Within DFT (PBEsol), chalcopyrite copper aluminum ditelluride is found to have a lattice constant a of 5.998 Å, a lattice constant c of 11.95 Å, a density of 5.343 g/cm³, a mean distance to the nearest neighbour of 2.573 Å and a shortest distance between two atoms of 2.551 Å. In the lab, CuAlTe2 (I-42d) shows a = 5.976, c = 11.8 Å (chalcopyrite, 298 K) and a density of 5.5 g/cm³ (chalcopyrite).

In2Ga3AlSbAs5 in Cm was studied in DFT (PBEsol), where its lattice constant a equals 15.48 Å, its lattice constant b equals 4.128 Å and its lattice constant c equals 9.940 Å.

Within DFT (PBEsol), TiSi3C4 in P3m1 is found to have a lattice constant a of 3.135 Å and a lattice constant c of 10.31 Å.

chromium tantalate in I4_1md was studied in DFT (PBEsol), where its lattice constant a equals 6.574 Å, its lattice constant c equals 5.966 Å, its density equals 7.650 g/cm³, its mean distance to the nearest neighbour equals 1.942 Å and its shortest distance between two atoms equals 1.927 Å.

Within DFT (PBE), substitutional Hf on the Nb site (HfNb) in K2TaNbO6 in R3m (1 in 4) is found to have a lattice constant a of 5.738 Å, a lattice constant c of 14.08 Å, a mean distance from the doped site to its 6 nearest neighbours of 2.090 Å and a change in volume per atom of 1.112 %.

Within DFT (r2SCAN), ThRhAl in P-62m is found to have a lattice constant a of 7.162 Å, a lattice constant c of 4.159 Å, a density of 9.759 g/cm³, a mean distance to the nearest neighbour of 2.801 Å and a shortest distance between two atoms of 2.639 Å. When it is measured, a = 7.183, c = 4.12 Å.

Within DFT (PBEsol), thorium dioxide in I4/mmm (under -2% of biaxial strain in the (001) plane) is found to have a lattice constant a of 3.854 Å and a lattice constant c of 5.630 Å.

Within DFT (PBEsol), titanium orthosilicate in P2 is found to have a lattice constant a of 5.813 Å, a lattice constant b of 5.326 Å, a lattice constant c of 9.230 Å, a density of 2.440 g/cm³, a mean distance to the nearest neighbour of 1.676 Å and a β of the conventional cell of 90.09 °.

Within PBE+D3(BJ), substitutional Zn on the In site (ZnIn) in LiInBr2I2 in P2/m (1 in 4) is found to have a lattice constant a of 6.606 Å, a lattice constant b of 4.026 Å, a lattice constant c of 6.874 Å, a mean distance from the doped site to its 6 nearest neighbours of 2.773 Å and a change in volume per atom of -2.893 %.

Within DFT (r2SCAN), Ga substituting for Fe (site 6 of 6) in Fe6CoPdNi2 in P4mm (16.7% Ga) is found to have a lattice constant a of 2.646 Å, a lattice constant c of 17.35 Å, a mean distance from the doped site to its 14 nearest neighbours of 2.773 Å and a change in volume per atom of 1.775 %.

InGaAl2N4 in Pm was studied in DFT (PBEsol), where its lattice constant a equals 5.242 Å, its lattice constant b equals 3.219 Å and its lattice constant c equals 5.608 Å.

Within rev-vdW-DF2, BN in P-6m2 is found to have a lattice constant a of 2.512 Å, a lattice constant c of 6.495 Å, a density of 2.323 g/cm³, a mean distance to the nearest neighbour of 1.450 Å and a mean spacing of the layers of 3.247 Å. Experiment gives it a = 2.504, c = 6.674 Å (α-BN, graphite type). Experiment gives BN (phase not stated) a density of 2.27 g/cm³ (theoretical density).

Substitutional Bi on the Sn site (BiSn) in δ-AuSn in P6_3/mmc (1 in 16) was studied in DFT (r2SCAN), where its lattice constant a equals 4.380 Å, its lattice constant c equals 5.602 Å, its mean distance from the doped site to its 6 nearest neighbours equals 2.968 Å and its change in volume per atom equals 1.003 %.

Within DFT (PBE), substitutional C on the N site (CN) (site 2 of 2) in beta-silicon nitride in P6_3/m (1 in 24) is found to have a lattice constant a of 7.706 Å, a lattice constant c of 2.922 Å, a mean distance from the doped site to its 3 nearest neighbours of 1.819 Å and a change in volume per atom of 0.954 %.

TaNbN2 in Pmc2_1 was studied in DFT (PBE), where its lattice constant a equals 3.204 Å, its lattice constant b equals 5.725 Å and its lattice constant c equals 5.679 Å.

Within DFT (r2SCAN), Ti4GeSi7 in C2 is found to have a lattice constant a of 8.561 Å, a lattice constant b of 8.283 Å and a lattice constant c of 4.811 Å.